calcite-type VBO3 (space group R-3c) by optB86b-vdW -> magnetic moment 0.40 μ_B/atom; vs measured: saturation moment per atom 0.362 μB (single crystal, static magnetisation)